C6Ca2Y (space group #12); r2SCAN meta-GGA; E_f: -0.22 eV per atom
tetragonal copper cadmium germanium selenide; r2SCAN meta-GGA; shear modulus: 25 GPa; Young's modulus: 66 GPa
Cu5Li2S5 (space group #194); r²SCAN, for the best-conducting or the mean polarisation; lowest plasmon energy (best-conducting or mean polarization): 2.01 eV
CaNiO3 (space group #63); a fit to the RPA's screening (on r²SCAN's bands); screening wave vector: 1.43 Å⁻¹
LaZrN2 (space group R-3m); r2SCAN meta-GGA; minimum plasma energy over polarizations: 5.39 eV; second-highest principal plasma energy divided by the highest: 1; solar-weighted absorptance of a planar surface: 44 %; daylight transmittance at a film thickness of 10 nm: 83 %; LSPR quality factor −ε′/ε″ (λ = 633 nm): 0.78; R at 633 nm: 42 %
nickel(II) titanate (NiTiO3) (space group #161); r²SCAN+U; mean atomic volume: 10.1 Å³/atom; vs experiment: NiTiO3 (R-3): volume 10.11 Å³/atom (diffraction)
CoH2Ni (space group #51); r2SCAN meta-GGA; mean atomic volume: 6.3 Å³/atom
OsRuW (space group #40); r2SCAN meta-GGA; density: 18.16 g/cc; signed distance to the hull of all other phases (positive above): 104 meV per atom; crystal binding energy relative to isolated atoms: 7.40 eV per atom; Fermi-level density of states: 0.85 per eV per atom
As2SeSi2SnZn2 (space group #115); r2SCAN meta-GGA; bulk elastic modulus: 68 GPa
As7Ge4Sb (space group #26); r²SCAN+rVV10; bulk elastic modulus: 27 GPa
CsNaSn2Sb2 (space group R-3m); strained cells' levels (r²SCAN, without spin-orbit coupling); electron deformation potential: 1.5 eV
Al2As4HgSi (space group #111); r²SCAN+rVV10; bulk elastic modulus: 74 GPa
Pt2Sn2TaY (100) surface (space group #122); r2SCAN meta-GGA; surface formation energy: 1.75 J/m^2
Ac4AsS3 (space group #166); r2SCAN meta-GGA; calculated VBM–CBM gap: 0.00 eV
B6Mg3Ni20 (space group #225); GGA-PBEsol; density: 7.64 g/cc; signed distance to the hull of all other phases (positive above): -9 meV per atom; Fermi-level density of states: 0.50 per eV per atom
TlLaGa4I8 (space group I-4); r²SCAN+rVV10; bulk elastic modulus: 16 GPa
Zr5C4O (space group R-3m); r2SCAN meta-GGA; calculated VBM–CBM gap: 0.00 eV
CuIrLiRhSn2Zr2 (space group #160), temperature: 300; r²SCAN+rVV10; κ_L along c at room temperature (r2SCAN-BTE): 1.23 W/m·K
HfN2Zr (space group #166); r2SCAN meta-GGA; r2SCAN logarithmically averaged phonon energy ħω_log: 25.8 meV; λ_L (clean limit): 34 nm; clean-limit coherence length (r2SCAN): 52 nm; relative spread of the superconducting gap Δ_k across the Fermi surface in r2SCAN: 48 %; λ⟨ω²⟩ (r2SCAN): 1161 meV²
AlLa2Te6Y (space group #36); a learned potential, on a structure that the potential relaxed and DFT didn't; volume of the MLFF-optimized structure without DFT optimization: 33.90 Å³/atom; energy of formation ΔE_f from a machine-learned interatomic potential at the geometry optimized with that potential rather than DFT: -1.444 eV per atom; ΔE_MLIP vs. competing phases (MLIP-relaxed, not DFT-relaxed): 41 meV per atom
BaTe5Y2Zn (space group #140); r2SCAN meta-GGA; density: 5.98 g/cc; signed distance to the hull of all other phases (positive above): 148 meV per atom; crystal binding energy relative to isolated atoms: 3.99 eV per atom
BaS2 (space group Cmce); HSE06 hybrid DFT; calculated minimum direct energy gap: 3.08 eV
orthorhombic lanthanum orthoferrite (space group #62); r²SCAN+U; E_f: -2.85 eV per atom; vs experiment: formation enthalpy -1351 kJ/mol, or -2.801 eV/atom (compiled experimental thermochemistry)
Mg2Ni3O8 (space group #12); strained cells' stresses (r²SCAN+U); AMSET input longitudinal modulus: 244 GPa